## CoPdMnNi (space group C2/m)
PBEsol results
net magnetic moment: 0.84 μB/atom

## Eu$_{2}$Rh$_{2}$Al$_{8}$Si$_{3}$Ge (space group I4mm)
PBEsol results
net magnetic moment: 0.85 μB/atom

## Fe$_{2}$NiW (space group P4/mmm)
vdW-DF2 results
net magnetic moment: 0.44 μB/atom

## cotunnite-type manganese(II) fluoride(001), thickness t = 3.4 Å
vdW-DF2 results
remark: not the ground state
net magnetic moment: 1.67 μB/atom

## ScHfCu, (100)-oriented film, ~8 Å thick, outermost Cu replaced by Ni
r2SCAN results
net magnetic moment: 0.12 μB/atom

## Mn$_{2}$Co$_{4}$PdPtNi$_{8}$ (space group I-42m)
r2SCAN results
net magnetic moment: 1.30 μB/atom

## CsCl-type uranium antimonide(110), thickness t = 15.6 Å
r2SCAN results
net magnetic moment: 1.54 μB/atom

## VRhAs(100) (space group Pnma), thickness t = 12.1 Å
PBEsol results
remark: doubtful
net magnetic moment: 0.04 μB/atom

## LaCoNiP2 (space group I-4m2), (100) surface, 7.6 Å film
PBEsol results
net magnetic moment: 0.00 μB/atom

## NaLiMnIBr$_{3}$ (space group P1)
vdW-DF-C09 results
net magnetic moment: 0.71 μB/atom

## Ti$_{4}$FePd$_{3}$(110) (space group P4/mmm), thickness t = 4.0 Å
LDA results
net magnetic moment: 0.22 μB/atom

## Co$_{3}$Tl$_{2}$O$_{8}$ (space group C2/m)
r2SCAN+rVV10 results
net magnetic moment: 0.08 μB/atom

## GdPtSi (space group I41md), (110) surface, 11.6 Å film
r2SCAN results
net magnetic moment: 2.40 μB/atom

## GdCo$_{2}$B$_{2}$, (101)-oriented film, ~10 Å thick, outermost Co replaced by Ir
r2SCAN results
net magnetic moment: 1.43 μB/atom

## Ti$_{7}$WO$_{16}$ (space group P1)
PBEsol results
net magnetic moment: 0.06 μB/atom

## RhNi$_{3}$(0001) (space group P6$_{3}$/mmc), thickness t = 8.2 Å
r2SCAN results
net magnetic moment: 0.90 μB/atom

## U2N2ICl (space group P4mm)
r2SCAN results
net magnetic moment: 0.67 μB/atom

## L10 NiFe
HSE06 results
net magnetic moment: 1.81 μB/atom
lab value: NiFe (alloy, Fm-3m): saturation moment per atom = 1.64 μB (magnetic induction)

## Gd$_{2}$Pd$_{2}$In(100) (space group P4/mbm), thickness t = 3.8 Å
HSE06 results
net magnetic moment: 2.93 μB/atom

## Sc$_{2}$TaNbGe$_{2}$, (001)-oriented film, ~15 Å thick, outermost Sc replaced by Ti
r2SCAN results
net magnetic moment: 0.34 μB/atom

## FePd6Zn5 (space group C2/m)
optB88-vdW results
net magnetic moment: 0.28 μB/atom

## FePt$_{2}$(001) (space group I4$_{1}$/amd), thickness t = 23.0 Å
HISS results
net magnetic moment: 1.31 μB/atom

## vanadium(III) chloride (space group P-31m)
PBEsol+SOC results
net magnetic moment: 0.50 μB/atom

## GdScGe (space group I4/mmm), (100) surface, 8.4 Å film
r2SCAN results
net magnetic moment: 2.71 μB/atom

## CsUHfTe5 (space group Pmma)
LDA results
net magnetic moment: 0.22 μB/atom

## Fe$_{2}$PdNi$_{6}$, (001)-oriented film, approximately 7 Å thick, indexed in the ordered unit cell, with Pt on the outermost Ni sites
PBEsol results
net magnetic moment: 1.09 μB/atom

## TiMo$_{2}$Al$_{2}$, (100)-oriented film, approximately 10 Å thick, indexed in the ordered unit cell, with Co on the outermost Al sites
optB88-vdW results
net magnetic moment: 0.18 μB/atom

## Cs$_{2}$MnF$_{2}$Cl$_{4}$(100) (space group I4/mmm), thickness t = 6.9 Å
r2SCAN+rVV10 results
net magnetic moment: 0.33 μB/atom

## CoPt2Ni (space group I4/mmm), (100) surface, 3.8 Å film
r2SCAN results
net magnetic moment: 1.03 μB/atom

## Fe$_{2}$Co$_{3}$Ga(10-10) (space group P-3m1), thickness t = 3.4 Å
LDA results
net magnetic moment: 1.62 μB/atom

## copper pyrovanadate(010) (space group Fdd2), thickness t = 5.1 Å
r2SCAN+D3(BJ) results
remark: not the ground state
net magnetic moment: 0.18 μB/atom

## MnCoO$_{4}$ (space group C2/m), 2D slab, 3-layer-thick film
HSE06+D3(BJ) results
net magnetic moment: 0.67 μB/atom